CaGeS2 (R-3m) by PBEsol → hole effective mass (harmonic mean over directions) 0.390 mₑ
Zr4V4W3Re (C2/m) by PET-OMat-S (machine-learned potential) → E_form -0.17 eV per atom
MoSSe, freestanding sheet by r2SCAN → calculated electronic band gap 1.58 eV
WHf3Si4 (Pmm2) by PBE → E_form -0.29 eV per atom
BeHgZn2Te4 (C2) by PET-OMat-S+D3(BJ) (machine-learned potential) → VRH shear modulus G 21.87 GPa, VRH Young's modulus 57.12 GPa, maximum zone-centre phonon frequency ω_max of the modelled cell 451.0 cm⁻¹, energy relative to the Pmm2 ordering with 29% unlike pairs 1.234 meV per atom
Mo2Co (Fm-3m) by LDA → E_form 0.64 eV per atom
CsNaF2 (R-3m), +1.5% biaxial strain in the (0001) plane, other dimensions held by r2SCAN → electron effective mass 0.46 mₑ
GdOs2Si2 (I4/mmm) by r2SCAN+rVV10 → DOS near EF (about ±0.2 eV) 0.548 states/eV per atom, spin polarisation of the electronic states near the Fermi level -11.84 %, highest spin magnetic moment among all atomic sites 6.824 μB
Ru2N (R-3m) by PW91 → DOS near EF (about ±0.2 eV) 1.089 states/eV per atom, average band velocity magnitude at EF 4.258 10⁵ m/s
Hg2SeTe (P3m1) by PBE → frequency of the lowest Γ-point optical mode (negative values denote imaginary frequencies) 18.15 cm⁻¹
bcc Fe by r2SCAN → net magnetic moment μ 2.61 μ_B/atom; vs lab value: saturation moment per atom 2.22 μB (magnetization)
TaNbMo2P4 (Amm2) by PBE → DOS near EF (about ±0.2 eV) 0.479 states/eV per atom
MnCoPdNi (Pmm2), -1% biaxial strain in the (001) plane by PBE → DOS near EF (about ±0.2 eV) 0.738 states/eV per atom, average band velocity magnitude at EF 2.988 10⁵ m/s, spin polarisation of the electronic states near the Fermi level -55.29 %, highest spin magnetic moment among all atomic sites 3.360 μB, E_strained − E_unstrained 2.901 meV per atom, average of the two in-plane principal stresses (tension taken as positive) -3.079 GPa
TaNbO4 (P21/c), -1.5% biaxial strain in the (010) plane, other dimensions held by r2SCAN → DOS near EF (about ±0.4 eV) 0.369 states/eV per atom, E_strained − E_unstrained 9.731 meV per atom, average of the two in-plane principal stresses (tension taken as positive) -8.393 GPa
Ca2O (R-3m) by vdW-DF-cx (remark: without LO-TO splitting) → top zone-centre optical mode 285 cm⁻¹
Pt2Sb3 (P63/mmc) by WC → calculated electronic band gap 0.00 eV
alpha-quartz SiO2 (P3221), +1.2% biaxial strain in the (0001) plane by PBEsol → length of lattice vector a 5.018 Å, lattice constant c 5.445 Å, mass density 2.521 g/cc, nearest-neighbor distance averaged over all atoms 1.621 Å, minimum first-shell distance around Si 1.621 Å, d_max from Si to its first coordination shell 1.624 Å; vs lab value: unstrained SiO2 (α-quartz, P3221): a = 4.914, c = 5.405 Å; unstrained SiO2 (β-quartz (low-temperature, trigonal), P3121): density 2.65 g/cm³ (298 K)
Li2VFeS4 (C2/m) by PBEsol → length of lattice vector a 13.07 Å, lattice constant b 3.354 Å, lattice constant c 5.803 Å, mass density 3.627 g/cc, nearest-neighbor distance averaged over all atoms 2.347 Å, lattice parameter β (conventional cell) 116.4 deg
NaOH (Pbcm), +1.5% biaxial strain in the (010) plane by LDA (remark: doubtful: it relaxed to a cell whose proportions differ from the given one's by over 8%) → cell volume per atom 8.9 Å³/atom; vs lab value: unstrained NaOH (P21/m): volume 10.98 Å³/atom (diffraction)
NaN3 (C2/m), at 6 GPa by PBEsol → frequency of the lowest Γ-point optical mode (negative values denote imaginary frequencies) 188.1 cm⁻¹, average high-frequency dielectric constant 2.687, n_avg (long-wavelength limit, mean over directions) 1.639; vs lab value: NaN3 (R-3m) at ambient pressure: electronic permittivity 2.2, refractive index 1.38 (in the basal plane)
MoTe2, freestanding sheet by PBE (remark: without LO-TO splitting) → top zone-centre optical mode 286 cm⁻¹
TlHgCl3 (Pm-3m) by PBE → E_form -0.73 eV per atom
BaSrPb2O6 (P4/mmm) by SevenNet-l3i5 (machine-learned potential) → elastic stiffness constant C44 45.05 GPa, ν (Hill average) 0.276, longitudinal acoustic velocity (polycrystalline average) 4.906 km/s, S-wave velocity of the polycrystalline material 2.731 km/s, elastic-constant Debye temperature TD 358.1 K
CaCdGeP2 (P63mc), +1% uniaxial strain along [11-20] by PBE → E_strained − E_unstrained 0.572 meV per atom, uniaxial stress (tension positive) 0.753 GPa
Co4Cu (Cm), -3% uniaxial strain along [100] by PBEsol → net magnetic moment μ 1.24 μ_B/atom
monoclinic HfO2 (P21/c) by GW (G₀W₀@PBE) → calculated smallest valence-to-conduction band gap at the same k-point 5.677 eV; vs lab value: smallest direct gap 5.61 eV (monoclinic, powder, 300 K, diffuse reflectance)
NiAgPt2 (R-3m) by WC → net magnetic moment μ 0.26 μ_B/atom
ordered CdSe0.75Te0.25 (Cm), +2.25% shear strain between [010] and [100] by PBEsol (remark: doubtful: the gap is so narrow that the bands may be inverted) → hole effective mass (harmonic mean over directions) 0.103 mₑ
cubic In2Ge2O7 by LDA → calculated electronic band gap 1.61 eV; vs lab value: In2Ge2O7 (C2/m): band gap 4.43 eV
GeSb2Te4, freestanding sheet by SevenNet-l3i5 (machine-learned potential) → average in-plane Young's modulus Y2D 52.20 N/m
NaLiTa2O6 (R3) by GW (G₀W₀@PBE) → calculated smallest valence-to-conduction band gap at the same k-point 4.805 eV
CsCl-type TlBr (Pm-3m), on the lattice of TlCl by PBE → nearest-neighbor distance averaged over all atoms 3.375 Å, average nearest-neighbor distance at the 8-coordinate Br site 3.375 Å